In₂Au (No. 225) was studied in revPBE+D3, where its elastic constant C33 equals 88.6 GPa, its elastic constant C44 equals 22.1 GPa and its elastic constant C66 equals 22.1 GPa.
CaV2O6 (C2/m) (on the r2SCAN structure) was studied in r2SCAN with its own U and V, where its calculated band gap equals 4.46 eV.
When CaTe (Fm-3m) is measured, the volume is 31.93 Å³/atom (diffraction). Within rev-vdW-DF2, B1 calcium telluride is found to have a volume of 31.8 Å³/atom.
In experiments on Ga3Nb5 (I4/mcm), the formation enthalpy is -212 kJ/mol (give or take 0.018, by direct synthesis calorimetry). Ga₃Nb₅ (No. 140) was studied in PET-OMat (a learned potential that was trained on PBE), at its own relaxed structure and not DFT's, where its energy of formation equals -0.32 eV/atom.
In the lab, LuPO4 (I41/amd) shows a = 6.792, c = 5.954 Å (zircon). zircon-type lutetium phosphate (No. 141) was studied in PBE+D3, where its lattice constant a equals 6.820 Å and its lattice constant c equals 5.982 Å.
In the lab, ZnSb (Pbca) shows a band gap of 0.5 eV (298 K). Within hybrid DFT (HSE06), orthorhombic ZnSb (Pbca) is found to have a calculated band gap of 0.63 eV.
In the lab, PtTi (Pm-3m) shows a volume of 16.26 Å³/atom (diffraction). B19 PtTi (No. 51) was studied in DFT (r2SCAN), where its volume equals 15.6 Å³/atom.
Mo₁₀Ag₆O₃₃ (No. 2) was studied in PBE0 (remark: it relaxed far from the starting structure; of the electrons alone, at long wavelengths), where its refractive index equals 1.98 and its birefringence equals 0.191.